DFT results

Calculations on monoclinic Li₃SiO₄ [Pm, No. 6] with a learned potential, on a structure that the potential relaxed and DFT didn't yield a volume by a learned potential, on a structure that it relaxed and DFT didn't of 9.65 Å³ per atom, a formation energy by a learned potential, on a structure that it relaxed and DFT didn't of -2.477 eV per atom and an energy above rivals by a learned potential, on a structure that it relaxed and DFT didn't of 114 meV per atom.
Calculations on triclinic TlAgF₆ [P1̄, No. 2] with a learned potential, on a structure that the potential relaxed and DFT didn't yield a volume by a learned potential, on a structure that it relaxed and DFT didn't of 13.36 Å³ per atom, a formation energy by a learned potential, on a structure that it relaxed and DFT didn't of -1.346 eV per atom and an energy above rivals by a learned potential, on a structure that it relaxed and DFT didn't of 39 meV per atom.
With a learned potential, on a structure that the potential relaxed and DFT didn't, we obtain for monoclinic Ba₃Fe₆As₈ [Cm, No. 8] a volume by a learned potential, on a structure that it relaxed and DFT didn't of 22.74 Å³ per atom, a formation energy by a learned potential, on a structure that it relaxed and DFT didn't of -0.461 eV per atom and an energy above rivals by a learned potential, on a structure that it relaxed and DFT didn't of 131 meV per atom.
Calculations on tetragonal Ti₂Si [I4/mmm, No. 139] with a learned potential, on a structure that the potential relaxed and DFT didn't yield a volume by a learned potential, on a structure that it relaxed and DFT didn't of 15.60 Å³ per atom, a formation energy by a learned potential, on a structure that it relaxed and DFT didn't of -0.567 eV per atom and an energy above rivals by a learned potential, on a structure that it relaxed and DFT didn't of 82 meV per atom.
Calculations on AlI2O6F [C2/c] with a learned potential, on a structure that the potential relaxed and DFT didn't yield a volume by a learned potential, on a structure that it relaxed and DFT didn't of 14.62 Å³ per atom, a formation energy by a learned potential, on a structure that it relaxed and DFT didn't of -1.262 eV per atom and an energy above rivals by a learned potential, on a structure that it relaxed and DFT didn't of 70 meV per atom.
Calculations on NdO5H7 [P212121] with a learned potential, on a structure that the potential relaxed and DFT didn't yield a volume by a learned potential, on a structure that it relaxed and DFT didn't of 8.31 Å³ per atom, a formation energy by a learned potential, on a structure that it relaxed and DFT didn't of -1.641 eV per atom and an energy above rivals by a learned potential, on a structure that it relaxed and DFT didn't of 23 meV per atom.
With a learned potential, on a structure that the potential relaxed and DFT didn't, we obtain for tetragonal Mn₄WN₅ [I4̄, No. 82] a volume by a learned potential, on a structure that it relaxed and DFT didn't of 12.78 Å³ per atom, a formation energy by a learned potential, on a structure that it relaxed and DFT didn't of -0.338 eV per atom and an energy above rivals by a learned potential, on a structure that it relaxed and DFT didn't of 78 meV per atom.
With a learned potential, on a structure that the potential relaxed and DFT didn't, we obtain for monoclinic Li₉BN₄ [C2/m, No. 12] a volume by a learned potential, on a structure that it relaxed and DFT didn't of 11.34 Å³ per atom, a formation energy by a learned potential, on a structure that it relaxed and DFT didn't of -0.569 eV per atom and an energy above rivals by a learned potential, on a structure that it relaxed and DFT didn't of 86 meV per atom.
Calculations on tetragonal Li₃BiO₄ [I4/mmm, No. 139] with a learned potential, on a structure that the potential relaxed and DFT didn't yield a volume by a learned potential, on a structure that it relaxed and DFT didn't of 9.69 Å³ per atom, a formation energy by a learned potential, on a structure that it relaxed and DFT didn't of -1.690 eV per atom and an energy above rivals by a learned potential, on a structure that it relaxed and DFT didn't of 21 meV per atom.
With a learned potential, on a structure that the potential relaxed and DFT didn't, we obtain for rhombohedral Li₉Ge₂ [R3̄m, No. 166] a volume by a learned potential, on a structure that it relaxed and DFT didn't of 16.11 Å³ per atom, a formation energy by a learned potential, on a structure that it relaxed and DFT didn't of -0.268 eV per atom and an energy above rivals by a learned potential, on a structure that it relaxed and DFT didn't of 38 meV per atom.
Calculations on triclinic TlPdSb₂O₈ [P1̄, No. 2] with a learned potential, on a structure that the potential relaxed and DFT didn't yield a volume by a learned potential, on a structure that it relaxed and DFT didn't of 11.89 Å³ per atom, a formation energy by a learned potential, on a structure that it relaxed and DFT didn't of -1.195 eV per atom and an energy above rivals by a learned potential, on a structure that it relaxed and DFT didn't of 9 meV per atom.
With a learned potential, on a structure that the potential relaxed and DFT didn't, we obtain for monoclinic LiAgF₄ [C2/m, No. 12] a volume by a learned potential, on a structure that it relaxed and DFT didn't of 11.98 Å³ per atom, a formation energy by a learned potential, on a structure that it relaxed and DFT didn't of -1.724 eV per atom and an energy above rivals by a learned potential, on a structure that it relaxed and DFT didn't of 9 meV per atom.
Calculations on K2NiHPO5 [P21] with a learned potential, on a structure that the potential relaxed and DFT didn't yield a volume by a learned potential, on a structure that it relaxed and DFT didn't of 14.01 Å³ per atom, a formation energy by a learned potential, on a structure that it relaxed and DFT didn't of -2.014 eV per atom and an energy above rivals by a learned potential, on a structure that it relaxed and DFT didn't of 77 meV per atom.
Calculations on trigonal Li₂MoN₂ [P3̄m1, No. 164] with a learned potential, on a structure that the potential relaxed and DFT didn't yield a volume by a learned potential, on a structure that it relaxed and DFT didn't of 8.74 Å³ per atom, a formation energy by a learned potential, on a structure that it relaxed and DFT didn't of -0.523 eV per atom and an energy above rivals by a learned potential, on a structure that it relaxed and DFT didn't of 159 meV per atom.
Calculations on cubic BaOs₂O₆ [Fd3̄m, No. 227] with a learned potential, on a structure that the potential relaxed and DFT didn't yield a volume by a learned potential, on a structure that it relaxed and DFT didn't of 13.90 Å³ per atom, a formation energy by a learned potential, on a structure that it relaxed and DFT didn't of -1.509 eV per atom and an energy above rivals by a learned potential, on a structure that it relaxed and DFT didn't of 106 meV per atom.
Calculations on rhombohedral NaBiSn₂O₆ [R3̄, No. 148] with a learned potential, on a structure that the potential relaxed and DFT didn't yield a volume by a learned potential, on a structure that it relaxed and DFT didn't of 14.16 Å³ per atom, a formation energy by a learned potential, on a structure that it relaxed and DFT didn't of -1.709 eV per atom and an energy above rivals by a learned potential, on a structure that it relaxed and DFT didn't of 102 meV per atom.
Calculations on monoclinic Li₂Ca₂CrN₄ [C2/m, No. 12] with a learned potential, on a structure that the potential relaxed and DFT didn't yield a volume by a learned potential, on a structure that it relaxed and DFT didn't of 12.72 Å³ per atom, a formation energy by a learned potential, on a structure that it relaxed and DFT didn't of -0.743 eV per atom and an energy above rivals by a learned potential, on a structure that it relaxed and DFT didn't of 115 meV per atom.
Calculations on Pd6Sn2B [Fm-3m] with a learned potential, on a structure that the potential relaxed and DFT didn't yield a volume by a learned potential, on a structure that it relaxed and DFT didn't of 14.91 Å³ per atom, a formation energy by a learned potential, on a structure that it relaxed and DFT didn't of -0.496 eV per atom and an energy above rivals by a learned potential, on a structure that it relaxed and DFT didn't of 26 meV per atom.
With a learned potential, on a structure that the potential relaxed and DFT didn't, we obtain for cubic MgRu₂Sb [Fm3̄m, No. 225] a volume by a learned potential, on a structure that it relaxed and DFT didn't of 15.11 Å³ per atom, a formation energy by a learned potential, on a structure that it relaxed and DFT didn't of -0.263 eV per atom and an energy above rivals by a learned potential, on a structure that it relaxed and DFT didn't of 13 meV per atom.
Experimentally, Na4SiO4 (P-1) has a volume of 12.71 Å³/atom (diffraction) and a formation enthalpy of -507.25 kcal/mol (298 K). With a learned potential, on a structure that the potential relaxed and DFT didn't, we obtain for tetragonal tetrasodium silicate [I4̄2m, No. 121] a volume by a learned potential, on a structure that it relaxed and DFT didn't of 12.20 Å³ per atom, a formation energy by a learned potential, on a structure that it relaxed and DFT didn't of -2.234 eV per atom and an energy above rivals by a learned potential, on a structure that it relaxed and DFT didn't of 146 meV per atom.
With a learned potential, on a structure that the potential relaxed and DFT didn't, we obtain for Mn7O12 [P2/c] a volume by a learned potential, on a structure that it relaxed and DFT didn't of 10.74 Å³ per atom, a formation energy by a learned potential, on a structure that it relaxed and DFT didn't of -1.850 eV per atom and an energy above rivals by a learned potential, on a structure that it relaxed and DFT didn't of 94 meV per atom.
With a learned potential, on a structure that the potential relaxed and DFT didn't, we obtain for Ba2BiO3Br [P21/c] a volume by a learned potential, on a structure that it relaxed and DFT didn't of 22.69 Å³ per atom, a formation energy by a learned potential, on a structure that it relaxed and DFT didn't of -2.296 eV per atom and an energy above rivals by a learned potential, on a structure that it relaxed and DFT didn't of 72 meV per atom.
Calculations on cubic Y₂W₂O₇ [Fd3̄m, No. 227] with a learned potential, on a structure that the potential relaxed and DFT didn't yield a volume by a learned potential, on a structure that it relaxed and DFT didn't of 12.19 Å³ per atom, a formation energy by a learned potential, on a structure that it relaxed and DFT didn't of -2.837 eV per atom and an energy above rivals by a learned potential, on a structure that it relaxed and DFT didn't of 188 meV per atom.
Experiment gives BaLaGaO4 (P212121) a volume of 15.42 Å³/atom (diffraction). Calculations on orthorhombic BaLaGaO₄ [Cmcm, No. 63] with a learned potential, on a structure that the potential relaxed and DFT didn't yield a volume by a learned potential, on a structure that it relaxed and DFT didn't of 14.01 Å³ per atom, a formation energy by a learned potential, on a structure that it relaxed and DFT didn't of -3.033 eV per atom and an energy above rivals by a learned potential, on a structure that it relaxed and DFT didn't of 87 meV per atom.